Computed values

Within DFT-LDA, a two-dimensional structure of Mo2SSe3 is found to have a calculated smallest valence-to-conduction band gap at the same k-point of 1.591 eV.
Within GGA-PBE, Cd4Mg2S7Zn (space group No. 166) is found to have a calculated energy gap of 0.47 eV.
A sheet of TiSSe (+2.4% uniaxial strain in its plane, at right angles to a shortest lattice vector, other dimensions held) was studied in GFN1-xTB (tight binding), where its calculated smallest valence-to-conduction band gap at the same k-point equals 0.199 eV.
YPtBi (space group F-43m) (+1.6% uniaxial strain along [001]) was studied in DFT-LDA, where its E_strain equals 2.321 meV/atom and its uniaxial stress σ (positive in tension) equals 1.926 GPa.
When CrAs (zincblende, F-43m) is measured, the saturation moment per atom is 1.5 μB (film, 300 K, epitaxial on GaAs(001), field in plane, SQUID magnetometry). Within DFT-LDA, chromium arsenide (space group No. 194) is found to have a magnetization M of 1.26 μB per atom.
Within GGA-PBEsol, AuFeV6 (space group No. 200) is found to have an E_form of -0.13 eV per atom.
Co5SiTb3 (space group No. 74) was studied in GGA-PBE, where its E_form equals -0.22 eV per atom.
Al2LuO6Y (space group No. 123) was studied in HSE06@PBE, where its calculated energy gap equals 4.76 eV.
In the lab, SnSSe (alloy, P-3m1) shows a band gap of 1.59 eV (nanostructure, diffuse reflectance). SnSSe (space group P-6m2) (on the lattice of WSSe) was studied in LDA+SOC, where its calculated energy gap equals 0.00 eV.
Co2RuSi6 (space group No. 164) (at 5 GPa) was studied in PET-OMat-S (machine-learned potential), where its mean atomic volume equals 13.3 Å3/atom.
In experiments on FeAsS (P21/c), the band gap is 0.78 eV. iron arsenic sulfide (space group No. 14) was studied in HSE, where its calculated smallest valence-to-conduction band gap at the same k-point equals 1.709 eV.
Within r²SCAN, CdHg3MgTe6Zn (space group No. 1) (+3.6% uniaxial strain along [010], other dimensions held) is found to have an average distance from each atom to its closest neighbor of 2.781 Å, a shortest Mg–X distance (X in the first shell) of 2.810 Å and a maximum first-shell Mg–neighbour separation r_max of 2.832 Å.
Within GGA-PBE, CrMoN2 (space group No. 187) (remark: not the ground state) is found to have a density of states N(E) averaged over approximately E_F ± 0.2 eV of 0.608 states/eV per atom, an avg. Fermi velocity v_F of 2.627 10⁵ m/s, a spin polarization ratio near the Fermi energy of 46.30 % and a largest single-site spin moment (m_max) of 1.256 μ_B.
In2AlAsSb2 (space group P3m1) (+3% biaxial strain in the (0001) plane, other dimensions held) was studied in HSE (remark: doubtful: the gap is so narrow that the bands may be crossed or inverted), where its calculated energy gap equals 0.07 eV.
Within PET-OMat-S (machine-learned potential), Sn2Si4CGe5 (space group P3m1) is found to have a Hill shear modulus of 29.50 GPa, a polycrystalline Young's modulus (Hill) of 76.68 GPa, an elastic stiffness constant C11 of 93.37 GPa, an elastic stiffness constant C12 of 49.14 GPa, an elastic stiffness constant C13 of 38.27 GPa and an elastic stiffness constant C33 of 141.1 GPa.
Within GLLB-SC, ScAl3N4 (space group P3m1) is found to have a calculated smallest valence-to-conduction band gap at the same k-point of 5.358 eV.
Within GGA-PBEsol, Al3AsNSb (space group No. 156) is found to have a mean atomic volume of 19.8 Å3/atom.
Within SevenNet-0 (machine-learned potential), Mg4SSeTe2 (space group No. 6) is found to have an E_form of -1.08 eV per atom.
AlGaIn2N4 (space group No. 156) was studied in PBE0@PBE, where its calculated smallest valence-to-conduction band gap at the same k-point equals 2.037 eV.
C5Ge3Si8 (space group No. 6) (at 10 GPa) was studied in GGA-PBEsol, where its calculated energy gap equals 0.00 eV.
Within PET-OMat-S (machine-learned potential), Cu3Ru (space group No. 12) is found to have a mean atomic volume of 12.5 Å3/atom.
MgO2Zn (space group No. 166) was studied in GGA-PBE, where its Hill shear modulus equals 76.50 GPa, its polycrystalline Young's modulus (Hill) equals 197.7 GPa and its structural energy difference relative to the Pmn21 form equals 26.23 meV/atom.
CoNi4Si10 (space group No. 166) (+1.5% uniaxial strain along [0001]) was studied in GGA-PBE, where its density of states N(E) averaged over approximately E_F ± 0.4 eV equals 0.244 states/eV per atom, its E_strain equals 1.970 meV/atom and its uniaxial stress σ (positive in tension) equals 3.228 GPa.
In experiments on unstrained CdSnO3 (perovskite type, Pnma), the density is 7.615 g/cm³ (X-ray cell volume). Within GGA-PBE, CdSnO3 (space group R32) (+2% biaxial strain in the (11-20) plane) is found to have a lattice constant a of 5.710 Å, a c-axis length of 14.92 Å, a ρ_calc of 6.739 g/cm³, an average distance from each atom to its closest neighbor of 2.142 Å, a shortest Cd–X distance (X in the first shell) of 2.225 Å and a maximum first-shell Cd–neighbour separation r_max of 2.600 Å.
Ca3CrO6Pt (space group No. 15) was studied in PBE+U, where its magnetization M equals 0.36 μB per atom.
Within PBE+U, layered Li2MnO3 is found to have a magnetization M of 0.50 μB per atom.
Within WC, ScLuIn2O6 (space group P-3m1) (remark: doubtful) is found to have a hole effective mass m_h* harmonically averaged over directions of 1.186 m0.
Within r²SCAN, Cd4S3Se (space group Pmm2) (+1.6% biaxial strain in the (001) plane) (remark: without LO-TO splitting) is found to have a top zone-centre optical mode of 284 cm^-1.
Al8AsP3Sb4 (space group No. 160) (+1% uniaxial strain along [11-20]) was studied in GGA-PBEsol, where its E_strain equals 0.683 meV/atom and its uniaxial stress σ (positive in tension) equals 0.896 GPa.
Al10NbW (space group No. 149) (-3% uniaxial strain along [0001], other dimensions held) was studied in vdW-DF (remark: doubtful), where its density of states N(E) averaged over approximately E_F ± 0.4 eV equals 0.291 states/eV per atom.
CdO4Zn3 (space group No. 215) was studied in DFT-LDA, where its mean atomic volume equals 12.4 Å3/atom.
TaVO5 (space group P2/m) (+2% biaxial strain in the (001) plane) was studied in GLLB-SC (remark: doubtful), where its effective mass of electrons equals 1.78 m0.